PET-OMAD-S (machine-learned potential) run on Rh3NaB (space group P6/mmm) (remark: without LO-TO splitting) finished: highest zone-center phonon = 628 cm-1
r2SCAN-L run on Ca3S2BrCl (space group Cm) (remark: doubtful) finished: hole mass (harmonic mean over directions) = 1.033 m_e
optB88-vdW run on GaIn3TeS3 (space group Pm) finished: calculated band gap = 0.6 eV
rVV10 run on Ge6SeS5 (space group Cm) (remark: doubtful: it relaxed to a cell whose proportions differ from the given one's by over 8%) finished: bulk modulus = 32 GPa
PET-OMat-S (machine-learned potential) run on MgZn2Al3 (space group Cmmm) finished: bulk modulus = 60 GPa
DFT-PBEsol run on HfLu2MgO6 (space group R-3) finished: bulk modulus = 114 GPa
DFT (r2SCAN) run on GaAgGeSe4 (space group I-4), ε_[100] = +2.4%, uniaxial finished: lattice constant c = 10.35 Å, density = 5.218 g/cm³, mean distance to the nearest neighbour = 2.428 Å, shortest distance from Ag to its first shell of neighbours = 2.664 Å, longest distance from Ag to its first shell of neighbours = 2.667 Å, mean transverse strain = -0.722 % [experiment: unstrained GaAgGeSe4 (tetragonal, I-42d): density = 5.389 g/cm³ (calculated from X-ray cell)]
PET-OMat-S (machine-learned potential) run on Mg2Cd3S5 (space group Cm) finished: formation energy = -1.0 eV/atom
SevenNet-l3i5 (machine-learned potential) run on LuInAl2O6 (space group P-3m1) finished: elastic constant C44 = 119.2 GPa, Poisson's ratio (Hill average) = 0.289, longitudinal speed of sound in a polycrystal = 6.761 km/s, transverse speed of sound in a polycrystal = 3.684 km/s, elastic Debye temperature = 544.6 K
hybrid DFT (HSE06) run on Na3PO4 (space group I-42m) finished: calculated band gap = 5.6 eV
TASK run on Ba2GeO4 (space group I4/mmm) finished: calculated smallest direct gap = 4.483 eV
HSE06+D3 run on SiH4 (space group I-43m) finished: calculated smallest direct gap = 8.345 eV
DFT-PBEsol run on B4N2PAs (space group P3m1), at p = 12 GPa finished: volume = 9 Å³/atom
DFT-PBEsol run on rock-salt ZrN (space group Fm-3m), -1.5% uniaxial strain along [111] finished: density of states within about 0.2 eV of the Fermi level = 0.321 states/eV per atom, mean Fermi velocity = 10.26 10⁵ m/s, Drude plasma energy (mean over directions) = 8.882 eV, Drude plasma energy (in the basal plane) = 8.890 eV, Drude plasma energy (along c) = 8.865 eV, resistivity times mean free path, ρλ (mean over directions) = 6.624 10⁻¹⁶ Ω m² [experiment: ZrN (Fm-3m): plasma energy = 8.08 eV (film, Drude-Lorentz fit to a published dielectric function), plasma energy = 7.35 eV (film, 295 K, Drude-Lorentz fit to published optical spectra)]
DFT-PBEsol run on CdMgGe2As4 (space group I-4), at p = 1 GPa finished: calculated smallest direct gap = 0.348 eV
PET-MAD-S 1.6 (machine-learned potential) run on HgCd4SeTe4 (space group I-4) finished: lowest optical phonon at the zone centre (negative if imaginary) = 32.17 cm⁻¹
optB88-vdW run on Y2AsTe (space group R-3m) finished: volume = 27 Å³/atom
hybrid DFT (HSE06) run on Li2SbTe (space group Amm2) finished: calculated band gap = 0.0 eV
DFT-PBEsol run on PdRb2H6 (space group Fm-3m), +1.6% [110] uniaxial strain, lateral dimensions fixed finished: lowest optical phonon at the zone centre (negative if imaginary) = 71.86 cm⁻¹, mean electronic relative permittivity = 2.826, long-wavelength refractive index (mean over directions) = 1.681
hybrid DFT (HSE06) run on zircon-type VBiO4, ε_[100] = +1.6%, uniaxial finished: calculated smallest direct gap = 3.953 eV, energy relative to the unstrained cell = 1.663 meV/atom, uniaxial stress, positive in tension = 2.263 GPa
DFT-PBEsol run on AlY3O (space group Pm-3m) finished: formation energy = -1.5 eV/atom
DSH run on MgGaAlSe2Te2 (space group P1) finished: calculated band gap = 3.0 eV
DFT (r2SCAN) run on ScPt2 (space group I4/mmm) finished: density = 14.22 g/cm³, lattice constant a = 3.350 Å, lattice constant c = 9.050 Å, mean distance from the Sc site to its 10 nearest neighbours = 2.834 Å
hybrid DFT (HSE06) run on ScY2ZnN (space group P4/mmm) finished: density of states within about 0.4 eV of the Fermi level = 0.422 states/eV per atom, highest zone-centre vibration of the computed cell = 507.3 cm⁻¹
DFT (LDA) run on hexagonal C40 TiSi2 (remark: without LO-TO splitting) finished: highest zone-center phonon = 395 cm-1
rev-vdW-DF2 run on L12 Pt3Cr (space group Pm-3m) finished: magnetic moment = 0.7 μB/atom [experiment: saturation moment per atom = 0.545 μB (Cu3Au type, 0 K, ordered state)]
HSE12 run on GaAl3N4 (space group C2/m), -1% biaxial strain in the (001) plane finished: calculated band gap = 5.1 eV [experiment: GaAl3N4 (alloy, P63mc): band gap = 5.2 eV (film, doped, 295 K, photoluminescence)]
DFT (r2SCAN) run on Mo2Ru4AgAl (space group R-3m), -3.6% uniaxial strain along [0001] finished: density of states within about 0.2 eV of the Fermi level = 0.285 states/eV per atom, energy relative to the unstrained cell = 19.71 meV/atom, uniaxial stress, positive in tension = -12.71 GPa
r2SCAN+SOC run on Rh3Sn (space group I4/mmm), -3% biaxial strain in the (100) plane finished: calculated band gap = 0.0 eV
PET-OMat-S+D3(BJ) (machine-learned potential) run on CaTe (space group F-43m), at p = 1.5 GPa finished: volume = 41 Å³/atom [experiment: CaTe (Fm-3m) at ambient pressure: volume = 31.93 Å³/atom (diffraction)]
HISS run on ZnNaCl3 (space group R-3) finished: calculated smallest direct gap = 6.520 eV, shear modulus (Hill average) = 11.50 GPa, Young's modulus (Hill average) = 30.95 GPa, elastic constant C11 = 58.13 GPa, elastic constant C12 = 29.89 GPa, elastic constant C13 = 20.48 GPa
GFN1-xTB (tight binding) run on ordered Sn0.375Ge0.25Si0.375 (space group P3m1), at p = 1.5 GPa (remark: without LO-TO splitting) finished: highest zone-center phonon = 378 cm-1